Calculated properties

Zr5Mn4Ir [P4/mmm, tetragonal] by DFT-r2SCAN -> calculated band gap with spin-orbit coupling 0.00 eV
SrAu11Ge [C2/m, monoclinic] by DFT-r2SCAN -> calculated band gap with spin-orbit coupling 0.00 eV
CuAuSe2 [C2/m, monoclinic] by DFT-HSE06 -> calculated band gap with spin-orbit coupling 0.00 eV
Ca2PdPt3As4 [P-4m2, tetragonal] by DFT-HSE06 -> calculated band gap with spin-orbit coupling 0.00 eV
Ti3Te4Se2 [P3m1, trigonal] by DFT-HSE06 -> calculated band gap with spin-orbit coupling 0.00 eV
Hf6PdTe2 [P-62m, hexagonal] by DFT-r2SCAN -> calculated band gap with spin-orbit coupling 0.00 eV
SrIrO3 [P63/mmc] by DFT-HSE06 -> calculated band gap with spin-orbit coupling 0.00 eV; vs experiment: SrIrO3 (Pnma): band gap 0 eV (a metal, no gap)
Ta5V5Si6 [Amm2, orthorhombic] by DFT-r2SCAN -> calculated band gap with spin-orbit coupling 0.00 eV
Mg3Au2Zn2P4 [P-3m1] by DFT-HSE06 -> calculated band gap with spin-orbit coupling 0.00 eV
Nb6IrSb [Pm-3, cubic] by DFT-r2SCAN -> calculated band gap with spin-orbit coupling 0.00 eV
La4Bi3Te [I4/mmm, tetragonal] by r²SCAN+rVV10 -> calculated band gap with spin-orbit coupling 0.00 eV
Sr2Au3Al4Ge [P-4m2, tetragonal] by DFT-r2SCAN -> calculated band gap with spin-orbit coupling 0.00 eV
Sc3TiIr4 [P4/mmm, tetragonal] by DFT-r2SCAN -> calculated band gap with spin-orbit coupling 0.00 eV
Rh2Pt [P-3m1, trigonal] by DFT-r2SCAN -> calculated band gap with spin-orbit coupling 0.00 eV
Sc5TaN6 [C2/m] by DFT-HSE06 -> calculated band gap with spin-orbit coupling 0.00 eV
Sc2Zn6Sn3 [P-62m] by DFT-r2SCAN -> calculated band gap with spin-orbit coupling 0.00 eV